Relaxed structures from a DFT study of Pt on Ti's site in BaTiO3 (R3m)

They can include metastable forms and reference structures, such as a clean host or a free molecule. Learned potentials proposed many of the starting structures, and made any amorphous part.

A periodic cell (Ba12O36PtTi11, charge +2, net moment 2 μB), relaxed in HSE06 with forces of up to 0.30 eV/Å left:
60
Lattice="-5.6797 6.5584 -4.6628 2.8399 8.198 4.6628 5.6797 6.5584 -4.6628" pbc="T T T"
Ba -0.004 13.118 -9.295
Ba -0.027 9.853 -6.992
O -2.849 9.792 -6.882
O 2.837 9.782 -6.863
O -1.375 12.323 -6.889
O -0.004 14.706 -6.888
O 1.456 17.257 -6.9
O 1.347 12.341 -6.824
Ti 2.798 8.277 -5.858
Pt 0.005 13.118 -5.754
Ba -2.831 11.469 -4.677
Ba 0.013 16.396 -4.672
O 2.831 6.521 -4.569
O 1.4 9.018 -4.584
O 4.266 9.032 -4.595
O 0.009 11.48 -4.594
Ba 2.821 11.502 -4.636
O -1.318 13.874 -4.637
O 1.422 13.944 -4.584
O 4.228 13.987 -4.56
O 2.845 16.361 -4.55
O -2.835 6.517 -4.531
O -1.363 9.039 -4.537
Ti 5.668 9.879 -3.636
Ti 2.939 14.831 -3.556
Ti -0.022 9.715 -3.524
Ba -2.87 8.21 -2.325
O -0.001 8.217 -2.271
Ba 2.855 8.181 -2.306
Ba 0.018 13.109 -2.336
Ba 5.67 13.122 -2.331
O 4.264 15.585 -2.263
O -1.392 5.769 -2.214
O 1.362 5.782 -2.221
O -1.443 10.683 -2.237
O 1.475 10.662 -2.224
O 4.249 10.656 -2.245
O -2.816 13.089 -2.234
O 2.854 13.056 -2.223
O -1.382 15.573 -2.228
O 1.381 15.595 -2.223
Ti -0.011 6.517 -1.28
Ti -2.845 11.496 -1.303
Ti 2.856 11.464 -1.31
Ti -0.007 16.377 -1.3
Ba -0.009 9.864 -0.022
Ba 2.849 14.733 -0.031
O 1.354 2.499 0.119
O -0.016 4.904 0.085
O 1.484 7.401 0.122
O 2.873 9.762 0.131
O -1.371 12.329 0.137
O 1.4 12.303 0.1
O 4.308 12.308 0.103
O 7.068 12.322 0.102
Ti 0.052 13.1 1.007
Ti 5.671 13.101 1.02
Ti 2.669 8.291 1.208
Ba 2.862 11.483 2.319
O 1.415 9.021 2.397

A periodic cell (Ba12O36PtTi11, charge +1, net moment 1 μB), relaxed in HSE06 with forces of up to 0.13 eV/Å left:
60
Lattice="-5.6797 6.5584 -4.6628 2.8399 8.198 4.6628 5.6797 6.5584 -4.6628" pbc="T T T"
Ba -0.002 13.111 -9.29
Ba -0.015 9.863 -6.993
O -2.852 9.795 -6.882
O 2.84 9.795 -6.882
O -1.415 12.303 -6.928
O 1.361 12.313 -6.869
O -0.021 14.709 -6.862
O 1.449 17.243 -6.896
Pt -0.006 13.116 -5.759
Ba -2.826 11.474 -4.688
Ba 2.816 11.472 -4.666
O 2.83 6.534 -4.58
O 1.369 9.047 -4.567
O 4.284 9.048 -4.572
O -0.016 11.498 -4.586
O -1.423 13.932 -4.574
O 1.442 13.953 -4.565
O 4.221 13.979 -4.558
O 2.837 16.357 -4.551
O -2.843 6.516 -4.535
O -1.381 9.036 -4.541
Ti 5.663 9.879 -3.636
Ti 2.882 14.789 -3.593
Ti -0.021 9.723 -3.541
Ba -2.874 8.191 -2.34
O -0.01 8.211 -2.263
Ba 2.86 8.177 -2.339
Ba -0.004 13.111 -2.332
Ba 5.674 13.117 -2.333
O -1.388 5.77 -2.215
O 1.358 5.787 -2.221
O -1.452 10.68 -2.241
O 1.466 10.676 -2.222
O 4.239 10.669 -2.234
O -2.839 13.085 -2.228
O 2.847 13.07 -2.224
O -1.386 15.589 -2.21
O 1.382 15.595 -2.219
O 4.285 15.593 -2.249
Ti -0.015 6.525 -1.285
Ti -2.848 11.483 -1.3
Ti 2.849 11.471 -1.302
Ti -0.004 16.38 -1.289
Ti 5.681 16.399 -1.274
Ba -0.006 9.849 -0.024
Ba 5.678 9.847 -0.005
Ba 2.845 14.731 -0.029
O 1.361 2.493 0.13
O -0.011 4.908 0.086
O 1.455 7.413 0.117
O 2.854 9.781 0.118
O -1.375 12.308 0.106
O 1.387 12.313 0.109
O 4.312 12.322 0.117
O 7.066 12.312 0.091
Ti 0.016 13.089 1.027
Ti 5.705 13.114 1.045
Ti 2.776 8.222 1.093
Ba 2.855 11.469 2.308
O 1.401 9.03 2.409

A periodic cell (Ba12O36PtTi11), relaxed in HSE06:
60
Lattice="-5.6797 6.5584 -4.6628 2.8399 8.198 4.6628 5.6797 6.5584 -4.6628" pbc="T T T"
Ba 0.002 13.115 -9.272
Ba -0.002 9.876 -6.997
O -2.84 9.797 -6.886
O 2.843 9.777 -6.876
O -1.414 12.299 -6.926
O 1.424 12.291 -6.921
O 0.001 14.764 -6.926
O 1.462 17.245 -6.89
Pt 0.004 13.118 -5.761
Ba 2.838 11.475 -4.674
O -2.831 6.527 -4.562
O 2.834 6.526 -4.569
O 4.289 9.04 -4.572
O 0.006 11.444 -4.562
O -1.442 13.958 -4.565
O 1.448 13.956 -4.561
O -1.375 9.037 -4.54
O 1.382 9.029 -4.549
O 4.224 13.972 -4.543
O 2.843 16.357 -4.545
Ti -0.002 9.782 -3.58
Ti 5.683 9.815 -3.605
Ti 2.872 14.785 -3.587
Ba -2.873 8.183 -2.339
Ba 2.876 8.18 -2.337
Ba 0.003 13.114 -2.323
Ba 5.676 13.105 -2.337
O -1.377 5.77 -2.209
O 1.374 5.777 -2.213
O 0 8.188 -2.232
O -1.452 10.682 -2.227
O 1.458 10.68 -2.212
O 4.218 10.689 -2.218
O -2.833 13.089 -2.225
O 2.835 13.083 -2.212
O -1.384 15.593 -2.218
O 1.39 15.601 -2.225
O 4.284 15.587 -2.239
Ti -0.003 6.545 -1.28
Ti -2.838 11.486 -1.291
Ti 2.838 11.479 -1.279
Ti -0.005 16.388 -1.289
Ti 5.687 16.39 -1.276
Ba 2.846 4.915 -0.024
Ba 5.68 9.842 -0.023
Ba 0.001 9.855 -0.016
Ba 2.841 14.739 -0.014
O 1.389 2.495 0.097
O -0.002 4.884 0.116
O 1.459 7.41 0.123
O 2.841 9.799 0.126
O -1.383 12.312 0.1
O 1.372 12.326 0.129
O 4.31 12.325 0.126
O 7.067 12.311 0.093
Ti 2.808 8.212 1.08
Ti -0.03 13.134 1.062
Ti 5.711 13.119 1.059
Ba 2.844 11.484 2.319
O 1.398 9.025 2.424

A periodic cell (Ba12O36PtTi11, charge -1, net moment 1 μB), relaxed in HSE06:
60
Lattice="-5.6797 6.5584 -4.6628 2.8399 8.198 4.6628 5.6797 6.5584 -4.6628" pbc="T T T"
Ba -0.004 13.106 -9.275
Ba 0.005 9.857 -7.003
O 1.618 12.167 -7.038
O -1.427 12.266 -6.952
O -0.002 14.777 -6.954
O 2.872 9.727 -6.904
O -2.837 9.791 -6.879
O 1.452 17.221 -6.887
Pt 0.012 13.098 -5.78
Ba -2.835 11.472 -4.673
Ba 2.847 11.457 -4.677
O -2.799 6.511 -4.614
O 2.836 6.507 -4.557
O -4.281 9.044 -4.552
O 1.394 9.009 -4.557
O 4.284 9.031 -4.566
O 0.009 11.408 -4.568
O 1.451 13.953 -4.561
O 4.208 13.955 -4.557
O 2.842 16.347 -4.551
O 1.4 18.837 -4.563
O -1.374 9.015 -4.548
Ti -0.004 9.774 -3.577
Ti 5.668 9.789 -3.565
Ti 2.855 14.763 -3.592
Ba -2.864 8.16 -2.342
Ba 2.872 8.176 -2.32
O -1.46 10.653 -2.251
Ba -0.02 13.109 -2.346
Ba 5.651 13.078 -2.327
O -1.326 5.746 -2.235
O 1.402 5.767 -2.201
O 0.006 8.177 -2.237
O 1.45 10.663 -2.234
O 4.223 10.668 -2.221
O -2.872 13.063 -2.188
O 2.833 13.077 -2.232
O -1.405 15.612 -2.184
O 1.387 15.597 -2.243
O 4.275 15.57 -2.235
Ti 0.013 6.52 -1.259
Ti -2.85 11.468 -1.279
Ti -0.008 16.382 -1.277
Ti 5.674 16.38 -1.265
Ti 2.789 11.488 -1.247
Ba -0.015 9.837 -0.023
Ba 5.65 9.824 -0.019
O -1.36 12.27 0.043
Ba 2.847 14.721 -0.008
O -0.003 4.887 0.108
O 1.397 7.404 0.13
O 2.801 9.809 0.125
O 1.457 12.274 0.063
O 4.323 12.309 0.128
O 4.123 7.436 0.236
Ti 2.756 8.223 1.101
Ti -0.045 13.131 1.05
Ti 5.731 13.113 1.083
Ba 2.846 11.48 2.326
O 1.386 8.995 2.477

A periodic cell (Ba12O36PtTi11, charge -2), relaxed in HSE06 with forces of up to 0.13 eV/Å left:
60
Lattice="-5.6797 6.5584 -4.6628 2.8399 8.198 4.6628 5.6797 6.5584 -4.6628" pbc="T T T"
Ba 0.007 13.1 -9.252
O 1.801 12.045 -7.051
Ba 0.029 9.877 -7.014
O -2.832 9.81 -6.871
O 1.435 17.208 -6.878
Pt -0.01 13.115 -5.806
Ba 2.857 11.459 -4.702
O -1.368 9.015 -4.559
O 1.404 9.016 -4.57
O 4.282 9.036 -4.566
O 0.002 11.403 -4.586
O 1.439 13.97 -4.575
O 4.192 13.95 -4.579
O 2.842 16.347 -4.555
O 2.829 6.502 -4.55
O -4.265 9.058 -4.534
O 1.4 18.813 -4.547
Ti -0.004 9.806 -3.589
Ti 2.83 14.749 -3.601
Ti 5.672 9.785 -3.543
Ba -0.039 13.122 -2.371
Ba 0.025 3.295 -2.324
O -1.263 5.737 -2.274
O 4.238 5.707 -2.32
Ba -2.868 8.132 -2.348
Ba 2.88 8.177 -2.31
O 5.664 8.237 -2.316
O -1.469 10.647 -2.276
O 1.441 10.664 -2.26
O 2.827 13.082 -2.256
Ba 5.632 13.065 -2.316
O 1.383 15.608 -2.261
O 1.433 5.772 -2.193
O 0.017 8.175 -2.242
O 4.223 10.666 -2.227
O 4.275 15.565 -2.233
O -2.934 13.046 -2.136
O -1.426 15.669 -2.134
Ti 0.027 6.526 -1.258
Ti -2.862 11.458 -1.262
Ti -0.002 16.395 -1.26
Ti 5.668 16.383 -1.25
Ti 2.782 11.489 -1.239
Ba 2.855 4.948 -0.001
Ba -0.043 9.829 -0.046
Ba 5.621 9.803 -0.008
O -1.352 12.248 -0.001
O 1.508 12.257 0.026
O 0.06 14.723 0.015
Ba 2.865 14.734 -0.014
O -0.001 4.896 0.104
O 1.347 7.413 0.129
O 2.771 9.834 0.107
O 4.317 12.304 0.118
O 4.036 7.464 0.457
Ti -0.009 13.115 1.001
Ti 2.678 8.267 1.142
Ti 5.745 13.112 1.105
O 0.081 11.312 2.382
O 1.385 8.968 2.539

A periodic cell (Ba12O36PtTi11, charge +4, net moment 4 μB), relaxed in HSE06 with forces of up to 0.17 eV/Å left:
60
Lattice="-5.6797 6.5584 -4.6628 2.8399 8.198 4.6628 5.6797 6.5584 -4.6628" pbc="T T T"
Ba 0.02 13.13 -9.297
Ba 0.021 9.859 -6.953
O -2.813 9.846 -6.935
O 2.852 9.776 -6.857
O 1.367 12.336 -6.868
O 0.002 14.685 -6.875
O 1.445 17.225 -6.923
O -1.328 12.34 -6.83
Ti 2.869 8.339 -5.793
Pt 0.014 13.119 -5.768
O 1.353 13.916 -4.665
O -2.825 6.551 -4.57
O 1.44 8.981 -4.597
O 4.258 9.019 -4.601
Ba -2.825 11.471 -4.647
O 0.044 11.541 -4.636
Ba 2.831 11.514 -4.636
O -1.342 13.88 -4.635
O 4.219 13.993 -4.582
O 2.811 16.396 -4.557
O 2.908 6.401 -4.535
O -1.331 9.064 -4.545
Ti 5.711 9.926 -3.625
Ti -0.009 9.662 -3.473
Ti 3.016 14.878 -3.477
Ba -2.862 8.191 -2.327
O 0.021 8.213 -2.279
Ba 2.86 8.201 -2.29
O -1.419 10.659 -2.27
O 1.459 10.666 -2.254
Ba 0.005 13.119 -2.342
O 2.829 13.082 -2.264
Ba 5.669 13.123 -2.313
O 1.38 15.607 -2.251
O 4.244 15.572 -2.288
O -1.363 5.787 -2.208
O 1.39 5.756 -2.244
O 4.233 10.673 -2.248
O -2.839 13.052 -2.186
O -1.368 15.597 -2.227
Ti -2.8 11.43 -1.322
Ti 2.831 11.475 -1.331
Ti 0.003 16.35 -1.305
Ti -0.037 6.517 -1.238
Ba 5.645 9.815 -0.01
Ba 0.011 9.871 -0.002
Ba 2.818 14.746 -0.037
O 1.349 2.522 0.111
O -0.012 4.923 0.069
O 1.467 7.384 0.116
O 2.842 9.757 0.116
O -1.367 12.321 0.117
O 1.383 12.322 0.093
O 4.241 12.298 0.115
O 7.057 12.33 0.128
Ti 0.026 13.114 0.985
Ti 2.657 8.281 1.187
Ti 5.455 13.082 1.157
Ba 2.819 11.452 2.33
O 1.426 9.005 2.395

A periodic cell (Ba12O36PtTi11, charge +4), relaxed in DD-RSH-CAM with forces of up to 0.27 eV/Å left:
60
Lattice="-5.6797 6.5584 -4.6628 2.8399 8.198 4.6628 5.6797 6.5584 -4.6628" pbc="T T T"
O -2.855 9.796 -6.898
O 2.854 9.771 -6.857
O 1.334 12.343 -6.854
O 1.437 17.236 -6.923
O -1.333 12.345 -6.842
O -0.011 14.642 -6.848
Ti 2.849 8.304 -5.82
Pt 0.004 13.105 -5.776
Ba -2.844 11.447 -4.671
Ba 2.845 11.495 -4.666
O 0.014 11.578 -4.654
O -1.328 13.867 -4.654
O 1.326 13.883 -4.661
O -2.829 6.525 -4.559
O 2.836 6.516 -4.556
O 1.411 9.031 -4.591
O 4.266 9.025 -4.592
O 4.193 13.975 -4.572
O 2.823 16.336 -4.555
O -1.334 9.076 -4.54
Ti 5.677 9.934 -3.659
Ti -0.001 9.643 -3.452
Ti 3.026 14.868 -3.481
Ba 2.828 18.024 -2.358
Ba -2.835 8.21 -2.338
O 0.009 8.205 -2.286
Ba 2.824 8.196 -2.311
O -1.441 10.673 -2.257
O 1.455 10.668 -2.276
O 4.23 10.657 -2.283
Ba -0.007 13.123 -2.324
O 2.829 13.061 -2.269
Ba 5.688 13.122 -2.339
O 1.375 15.588 -2.251
O 4.258 15.58 -2.277
O -1.381 5.767 -2.236
O 1.369 5.771 -2.236
O -2.825 13.06 -2.231
O -1.377 15.576 -2.241
Ti 2.842 11.475 -1.354
Ti -0.001 6.48 -1.285
Ti -2.844 11.478 -1.317
Ti -0.008 16.365 -1.318
O -0.014 4.912 0.046
Ba -0.003 9.87 -0.016
Ba 5.681 9.867 -0.006
Ba -2.833 14.736 -0.025
Ba 2.837 14.729 -0.038
O 1.336 2.5 0.13
O 1.482 7.393 0.106
O 2.856 9.752 0.107
O -1.364 12.328 0.128
O 1.392 12.305 0.063
O 4.285 12.301 0.051
O 7.051 12.326 0.11
Ti 0.068 13.1 0.975
Ti 5.614 13.069 0.981
Ti 2.658 8.296 1.183
Ba 2.856 11.468 2.286
O 1.421 9.013 2.392

A periodic cell (Ba12O36PtTi11, charge +4, net moment 4 μB), relaxed in DD-RSH-CAM with forces of up to 0.13 eV/Å left:
60
Lattice="-5.6797 6.5584 -4.6628 2.8399 8.198 4.6628 5.6797 6.5584 -4.6628" pbc="T T T"
O -2.826 9.811 -6.889
O 2.854 9.762 -6.867
O -1.345 12.309 -6.859
O 1.382 12.273 -6.935
O -0.001 14.683 -6.871
O 1.443 17.261 -6.919
Ti 2.856 8.346 -5.788
Pt 0.036 13.051 -5.779
Ba 2.838 11.493 -4.674
O 1.349 13.884 -4.681
O -2.814 6.529 -4.585
O -1.354 9.043 -4.569
O 1.418 9.008 -4.605
O 4.236 9.04 -4.599
O 0.041 11.491 -4.604
O -1.376 13.867 -4.648
O 4.136 13.977 -4.574
O 2.84 16.362 -4.558
O 2.87 6.493 -4.499
Ti 5.65 9.96 -3.644
Ti -0.037 9.711 -3.539
Ti 3.045 14.913 -3.447
Ba -2.792 8.213 -2.358
Ba 2.872 18.036 -2.356
O 0.003 8.236 -2.308
Ba 2.737 8.232 -2.332
O 4.256 10.629 -2.263
O -1.458 10.674 -2.274
O -2.802 13.08 -2.28
Ba 0.014 13.072 -2.269
O 2.839 13.051 -2.252
Ba 5.67 13.129 -2.34
O 1.381 15.557 -2.298
O 4.268 15.578 -2.272
O -1.364 5.788 -2.235
O 1.368 5.779 -2.223
O 1.478 10.665 -2.243
O -1.36 15.59 -2.224
Ti -0.002 6.513 -1.291
Ti -2.841 11.48 -1.312
Ti 2.847 11.478 -1.336
Ti 0.02 16.341 -1.329
Ba 2.782 4.852 0.016
Ba 0.003 9.884 -0.035
Ba 5.707 9.932 0.021
Ba -2.815 14.732 -0.049
Ba 2.839 14.729 -0.018
O -0.02 4.923 0.051
O 1.429 7.409 0.115
O 2.901 9.704 0.107
O -1.357 12.326 0.072
O 1.382 12.311 0.095
O 4.279 12.287 0.057
O 7.048 12.312 0.089
O 1.298 2.485 0.184
Ti 0.017 13.131 1.004
Ti 5.615 13.054 0.981
Ti 2.608 8.278 1.212
Ba 2.848 11.472 2.292
O 1.415 9.013 2.401

A periodic cell (Ba12O36PtTi11, charge +3, net moment 1 μB), relaxed in DD-RSH-CAM with forces of up to 0.17 eV/Å left:
60
Lattice="-5.6797 6.5584 -4.6628 2.8399 8.198 4.6628 5.6797 6.5584 -4.6628" pbc="T T T"
O -2.867 9.822 -6.885
O 2.811 9.797 -6.876
O -1.352 12.397 -6.855
O -0.004 14.803 -6.909
O 1.484 17.258 -6.876
O 1.376 12.367 -6.844
Pt 0.012 13.219 -5.742
O 2.798 6.531 -4.575
O 1.399 9.037 -4.58
O 4.326 9.044 -4.57
Ba -2.863 11.442 -4.595
Ba 2.911 11.438 -4.64
O 0.019 11.621 -4.634
O -1.383 13.974 -4.575
O 1.426 13.981 -4.598
O 4.216 13.969 -4.558
O -2.882 6.471 -4.457
O -1.338 9.118 -4.542
O 2.854 16.347 -4.531
Ti 5.696 9.763 -3.584
Ti 2.918 14.773 -3.587
Ti 0.039 9.605 -3.421
Ba 2.802 17.939 -2.358
Ba -2.807 8.217 -2.33
O 0.023 8.199 -2.281
Ba 2.856 8.223 -2.331
O 1.424 10.682 -2.304
O 4.199 10.701 -2.259
O 2.819 13.076 -2.252
Ba 5.705 13.097 -2.346
Ba -0.008 13.182 -2.291
O 4.27 15.584 -2.255
O -1.332 5.734 -2.203
O 1.433 5.755 -2.221
O -1.428 10.684 -2.229
O -2.813 13.072 -2.21
O -1.395 15.613 -2.199
O 1.355 15.619 -2.189
Ti -2.793 11.477 -1.285
Ti 2.832 11.492 -1.334
Ti -0.028 16.44 -1.296
Ti 5.639 16.392 -1.258
Ti 0.031 6.382 -1.211
Ba 0.009 9.818 -0.013
Ba 5.686 9.866 -0.01
Ba 2.794 14.744 -0.026
O 1.391 2.498 0.12
O 0.025 4.922 0.063
O 1.483 7.393 0.111
O 2.826 9.771 0.101
O -1.385 12.29 0.13
O 1.385 12.285 0.067
O 4.245 12.307 0.056
O 7.036 12.374 0.191
Ti 0.053 13.019 1.009
Ti 5.557 13.096 0.988
Ti 2.757 8.253 1.089
Ba 2.825 11.428 2.318
O 1.389 9.024 2.4
Ba 2.824 8.191 4.599

A periodic cell (Ba12O36PtTi11, charge +2, net moment 2 μB), relaxed in DD-RSH-CAM with forces of up to 0.17 eV/Å left:
60
Lattice="-5.6797 6.5584 -4.6628 2.8399 8.198 4.6628 5.6797 6.5584 -4.6628" pbc="T T T"
O 2.861 9.754 -6.868
O -2.821 9.872 -6.88
O 0.006 14.757 -6.893
O 1.46 17.258 -6.893
O -1.363 12.346 -6.812
O 1.368 12.358 -6.832
Pt 0.005 13.145 -5.717
Ba -0.003 16.363 -4.683
O -2.803 6.538 -4.559
O 1.398 9.019 -4.581
O 4.273 9.005 -4.593
Ba 2.865 11.46 -4.628
O -1.424 13.933 -4.574
O 1.401 13.954 -4.559
O 4.207 13.967 -4.565
O 2.874 6.464 -4.482
O -1.363 9.076 -4.542
O 0.027 11.468 -4.548
O 2.848 16.337 -4.535
O 1.386 18.844 -4.548
Ti 0.004 9.782 -3.583
Ti 5.668 9.822 -3.616
Ti 2.929 14.787 -3.567
Ba 5.681 13.115 -2.361
O -0.008 8.184 -2.264
Ba 2.828 8.21 -2.329
Ba -2.842 8.257 -2.347
O 4.212 10.669 -2.255
Ba -0.011 13.121 -2.339
O 4.278 15.566 -2.255
Ba 2.855 17.976 -2.348
O -1.441 5.765 -2.228
O 1.326 5.759 -2.215
O -1.463 10.697 -2.197
O 1.46 10.655 -2.237
O -2.836 13.086 -2.202
O 2.836 13.065 -2.245
O -1.362 15.63 -2.21
O 1.385 15.635 -2.208
Ti -0.018 6.543 -1.3
Ti -2.866 11.492 -1.28
Ti 2.839 11.468 -1.325
Ti 0.009 16.401 -1.29
Ti 5.706 16.439 -1.255
Ba -0.009 9.856 -0.034
Ba 2.876 14.772 -0.036
O 1.369 2.503 0.106
O -0.026 4.872 0.101
Ba 2.792 4.915 0.053
O 1.457 7.404 0.107
O 2.83 9.776 0.122
O 1.421 12.318 0.073
O 4.274 12.276 0.063
O -1.358 12.38 0.202
Ti 5.622 13.005 0.991
Ti 0.121 13.135 0.991
Ti 2.747 8.24 1.087
Ba 2.849 11.47 2.335
O 1.419 9.01 2.407
Ba 2.85 8.204 4.632

A periodic cell (Ba12O36PtTi11, charge +1, net moment 1 μB), relaxed in DD-RSH-CAM with forces of up to 0.19 eV/Å left:
60
Lattice="-5.6797 6.5584 -4.6628 2.8399 8.198 4.6628 5.6797 6.5584 -4.6628" pbc="T T T"
Ba 0.002 13.1 -9.313
Ba -0.003 9.871 -7.003
O -2.856 9.781 -6.87
O 2.85 9.769 -6.879
O -1.422 12.297 -6.912
O 1.398 12.276 -6.887
O 1.433 17.245 -6.889
O -0.011 14.658 -6.824
Pt -0.011 13.086 -5.745
Ba -2.821 11.474 -4.691
Ba 2.802 11.483 -4.692
O 2.842 6.523 -4.575
O 1.363 9.038 -4.559
O 4.293 9.065 -4.555
O -0.009 11.469 -4.577
O 1.438 13.948 -4.555
O 4.214 13.987 -4.562
O 2.831 16.348 -4.551
O -2.839 6.52 -4.55
O -1.384 9.035 -4.543
O -1.446 13.934 -4.541
Ti 5.651 9.949 -3.662
Ti -0.02 9.734 -3.569
Ti 2.876 14.788 -3.609
Ba 2.831 8.183 -2.359
Ba -2.846 8.189 -2.344
O -0.005 8.219 -2.269
Ba -0.001 13.105 -2.32
Ba 5.675 13.133 -2.336
O 4.291 15.587 -2.251
O -1.373 5.787 -2.223
O 1.359 5.799 -2.222
O 4.26 10.645 -2.228
O -1.472 10.681 -2.236
O 1.478 10.674 -2.223
O 2.858 13.047 -2.221
O -2.851 13.075 -2.214
O -1.381 15.592 -2.204
O 1.377 15.595 -2.223
Ti -0.011 6.546 -1.297
Ti -2.854 11.48 -1.302
Ti 2.847 11.462 -1.304
Ti 0.002 16.368 -1.284
Ti 5.684 16.392 -1.287
Ba -0.003 9.864 -0.027
Ba 5.685 9.878 0.035
Ba 2.843 14.725 -0.038
O -0.01 4.934 0.063
O 1.46 7.424 0.108
O 2.855 9.788 0.119
O -1.372 12.315 0.102
O 1.378 12.323 0.113
O 4.317 12.32 0.12
O 7.058 12.313 0.103
O 1.337 2.494 0.168
Ti -0.008 13.115 1.036
Ti 5.701 13.12 1.04
Ti 2.792 8.218 1.069
Ba 2.846 11.472 2.292
O 1.4 9.027 2.417

A periodic cell (Ba12O36PtTi11), relaxed in DD-RSH-CAM with forces of up to 0.10 eV/Å left:
60
Lattice="-5.6797 6.5584 -4.6628 2.8399 8.198 4.6628 5.6797 6.5584 -4.6628" pbc="T T T"
Ba 0.004 13.115 -9.27
Ba -0.002 9.88 -6.998
O -2.84 9.792 -6.885
O 2.843 9.77 -6.874
O -1.41 12.301 -6.92
O 1.421 12.293 -6.916
O 0.001 14.758 -6.921
O 1.466 17.248 -6.888
Pt 0.005 13.118 -5.761
Ba 2.833 11.477 -4.68
O -2.832 6.521 -4.56
O 2.836 6.519 -4.567
O 4.295 9.042 -4.569
O 0.006 11.439 -4.557
O -1.446 13.959 -4.56
O 1.454 13.959 -4.556
O -1.369 9.04 -4.537
O 1.377 9.03 -4.546
O 4.219 13.976 -4.541
O 2.843 16.351 -4.541
Ti -0.001 9.78 -3.582
Ti 5.682 9.822 -3.613
Ti 2.874 14.786 -3.589
Ba -2.878 8.182 -2.341
Ba 2.881 8.178 -2.337
Ba 0.002 13.114 -2.331
Ba 5.676 13.105 -2.342
O -1.373 5.773 -2.209
O 1.369 5.78 -2.212
O 0 8.184 -2.23
O -1.458 10.684 -2.222
O 1.463 10.681 -2.209
O 4.214 10.69 -2.216
O -2.835 13.084 -2.223
O 2.836 13.076 -2.21
O -1.38 15.597 -2.216
O 1.385 15.603 -2.222
O 4.289 15.588 -2.236
Ti -0.003 6.549 -1.286
Ti -2.838 11.488 -1.295
Ti 2.839 11.478 -1.285
Ti -0.005 16.388 -1.294
Ti 5.688 16.389 -1.28
Ba 2.851 4.917 -0.029
Ba 5.681 9.835 -0.029
Ba 0 9.856 -0.02
Ba 2.84 14.74 -0.018
O 1.383 2.498 0.101
O -0.003 4.88 0.116
O 1.464 7.413 0.125
O 2.841 9.793 0.129
O -1.378 12.316 0.103
O 1.369 12.328 0.13
O 4.314 12.326 0.127
O 7.062 12.314 0.096
Ti 2.807 8.212 1.078
Ti -0.025 13.133 1.053
Ti 5.707 13.116 1.052
Ba 2.844 11.484 2.316
O 1.393 9.027 2.427

A periodic cell (Ba12O36PtTi11, charge -1, net moment 1 μB), relaxed in DD-RSH-CAM with forces of up to 0.13 eV/Å left:
60
Lattice="-5.6797 6.5584 -4.6628 2.8399 8.198 4.6628 5.6797 6.5584 -4.6628" pbc="T T T"
Ba -0.004 13.106 -9.276
Ba 0.005 9.862 -7.005
O 1.629 12.162 -7.05
O -0.002 14.776 -6.954
O 2.873 9.715 -6.9
O -2.836 9.786 -6.876
O -1.424 12.268 -6.949
O 1.455 17.223 -6.883
Pt 0.016 13.098 -5.782
Ba -2.831 11.473 -4.675
Ba 2.845 11.459 -4.683
O -2.798 6.507 -4.618
O 2.839 6.502 -4.554
O 1.39 9.01 -4.555
O 4.29 9.032 -4.562
O 0.008 11.403 -4.566
O 1.455 13.955 -4.557
O 4.203 13.958 -4.553
O 1.397 18.839 -4.56
O -4.286 9.046 -4.546
O -1.367 9.017 -4.544
O 2.842 16.341 -4.546
Ti -0.001 9.773 -3.58
Ti 5.67 9.793 -3.573
Ti 2.856 14.764 -3.592
Ba -0.024 13.11 -2.359
Ba -2.866 8.158 -2.342
Ba 2.876 8.177 -2.322
Ba 5.647 13.073 -2.328
O -1.316 5.751 -2.232
O 1.401 5.772 -2.196
O 0.007 8.177 -2.236
O -1.466 10.654 -2.248
O 1.451 10.665 -2.231
O 4.215 10.669 -2.216
O -2.876 13.056 -2.186
O 2.831 13.071 -2.228
O -1.4 15.617 -2.181
O 1.384 15.599 -2.24
O 4.279 15.57 -2.229
Ti 0.016 6.527 -1.264
Ti -2.85 11.467 -1.282
Ti 2.786 11.487 -1.252
Ti -0.006 16.381 -1.281
Ti 5.676 16.377 -1.268
Ba -0.02 9.839 -0.026
Ba 5.648 9.82 -0.022
O -1.356 12.273 0.04
Ba 2.847 14.72 -0.009
O -0.003 4.884 0.112
O 1.395 7.408 0.132
O 2.794 9.805 0.129
O 1.457 12.273 0.061
O 4.328 12.313 0.136
O 4.109 7.442 0.237
Ti -0.044 13.132 1.039
Ti 2.75 8.224 1.1
Ti 5.734 13.111 1.08
Ba 2.846 11.482 2.326
O 1.382 8.994 2.477

A periodic cell (Ba12O36PtTi11, charge -2), relaxed in DD-RSH-CAM:
60
Lattice="-5.6797 6.5584 -4.6628 2.8399 8.198 4.6628 5.6797 6.5584 -4.6628" pbc="T T T"
Ba 0.004 13.106 -9.248
O 1.82 12.039 -7.084
Ba 0.035 9.881 -7.009
O -1.444 12.255 -6.986
O -2.826 9.808 -6.864
O 1.435 17.207 -6.872
Pt -0.008 13.111 -5.808
Ba 2.857 11.461 -4.714
O -1.363 9.013 -4.552
O 1.404 9.013 -4.566
O 4.287 9.039 -4.565
O 0.005 11.393 -4.575
O 1.443 13.973 -4.568
O 4.181 13.956 -4.571
O 2.835 6.495 -4.545
O -4.268 9.062 -4.532
O 2.841 16.345 -4.549
O 1.398 18.815 -4.54
Ti -0.002 9.799 -3.59
Ti 5.676 9.785 -3.551
Ti 2.826 14.753 -3.601
Ba -0.052 13.126 -2.382
Ba 0.025 3.302 -2.327
O -1.251 5.746 -2.267
Ba -2.875 8.127 -2.349
Ba 2.892 8.173 -2.309
O 5.667 8.246 -2.316
O -1.478 10.648 -2.271
O 1.438 10.666 -2.259
O 2.824 13.078 -2.254
Ba 5.631 13.062 -2.316
O 1.38 15.61 -2.26
O 5.759 17.856 -2.271
O 1.431 5.779 -2.181
O 0.017 8.175 -2.241
O 4.216 10.668 -2.218
O 4.28 15.562 -2.228
O -2.936 13.037 -2.132
O -1.415 15.676 -2.133
Ti 0.035 6.535 -1.256
Ti -2.867 11.459 -1.264
Ti 2.771 11.487 -1.251
Ti 0.004 16.393 -1.263
Ti 5.669 16.372 -1.251
Ba 2.859 4.953 0
Ba -0.046 9.831 -0.048
Ba 5.614 9.802 -0.012
O -1.347 12.25 -0.008
O 1.513 12.257 0.02
O 0.065 14.719 0.007
Ba 2.871 14.728 -0.016
O -0.001 4.892 0.108
O 1.336 7.42 0.134
O 2.758 9.837 0.113
O 4.325 12.307 0.127
O 4.014 7.478 0.448
Ti -0.001 13.113 0.975
Ti 2.664 8.273 1.134
Ti 5.744 13.11 1.103
O 1.387 8.966 2.537
